Simulation summary

Q: What does GGA-PBE give for InCu3O2 (Pmma, No. 51)?
A: The lattice constant a is 7.040 Å, the lattice constant b is 5.880 Å, the lattice constant c is 4.691 Å, the density is 5.772 g/cm³ and the mean distance to the nearest neighbour is 1.955 Å.

Q: What does GGA-PBEsol give for zincblende MgSe?
A: The volume is 26.2 Å³/atom.

Q: What does PBE+D3(BJ) give for 1T-TaSe2 (at 2 GPa)?
A: The volume is 20.2 Å³/atom.
When TaSe2 (P63/mmc) at ambient pressure is measured, the volume is 21.75 Å³/atom (diffraction).

Task: estimate the SevenNet-l3i5 (machine-learned potential) result for wurtzite AlSb (-1% biaxial strain in the (11-20) plane).
Answer: volume 30.0 Å³/atom
When unstrained AlSb (F-43m) is measured, the volume is 28.86 Å³/atom (diffraction).